How well do first-principles methods describe LiFeAs (P4/nmm)?

Debye temperature
- expt.: 310 K (single crystal, calorimetric, T^3 term of normal-state heat capacity in 9 T)
- calculated, DFT (r2SCAN): 358 K

Volume
- expt.: 14.94 Å³/atom (100 K, diffraction)
- calculated, MACE-MPA-0 (machine-learned potential): 14.35 Å³/atom
- calculated, SevenNet-l3i5 (machine-learned potential): 15.11 Å³/atom
- calculated, DFT-PBEsol: 14.1 Å³/atom
- calculated, DFT-PBE: 14.62 Å³/atom
- calculated, DFT (r2SCAN): 15.74 Å³/atom
- calculated, PET-OMat-S (machine-learned potential): 14.48 Å³/atom
- calculated, r²SCAN+rVV10: 15.47 Å³/atom

Highest zone-center phonon (calculated without LO-TO splitting)
- expt.: 328 cm⁻¹ (tetragonal 111-type, single crystal, 300 K, polarised Raman scattering)
- calculated, DFT (r2SCAN): 331 cm⁻¹

Lattice constant c
- expt.: 6.315 Å (100 K, diffraction)
- calculated, DFT-PBE: 6.132 Å
- calculated, DFT-PBEsol: 6.063 Å

Plasma energy
- expt.: 1.02 eV (single crystal, in the basal plane, reflectivity)
- calculated, DFT (r2SCAN): 0.78 eV

Lattice constant a
- expt.: 3.77 Å (single crystal, 90 K, single-crystal X-ray diffraction)
- calculated, DFT-PBE: 3.781 Å
- calculated, DFT-PBEsol: 3.733 Å